formula	symmetry	system	lab value	theory	average volume per atom [Å3/atom]
Pt₃Ag	I4/mmm	-	Pt3Ag (Pm-3m): volume 14.83 Å³/atom (diffraction)	hybrid DFT (HSE06)	15.6
RbSc₂Cl₇	Cmmm	(001) in-plane biaxial strain of +1.5%	-	DFT (PBEsol)	26.3
Sc3NiCu2	Cmmm	-	-	hybrid DFT (HSE06)	16.8
MoSnPb	Ima2	-	-	r2SCAN+SOC	21.7
GaAl3AsSb3	P3m1	-	-	DFT (PBEsol)	27.7
InGa3Al2N6	C222	-	-	Hartree-Fock	11.7
Rh3AsP	I212121	-	-	BEEF-vdW	15.1
CsMgAgS2	Cmme	-	-	DFT (PBEsol)	26.5
ordered BaSrTiTe₃.₅Se₀.₅	P1	-	-	MACE-MPA-0+D3(BJ) (machine-learned potential)	34.4
HfZr3Zn2	P4mm	-	-	mBEEF	20.0
MgCdSe2	P-4m2	-0.75% biaxial strain in the (100) plane	-	DFT (r2SCAN)	27.3
Ni₂Ge	P6₃/mmc	-	-	PET-OMat-S (machine-learned potential)	11.8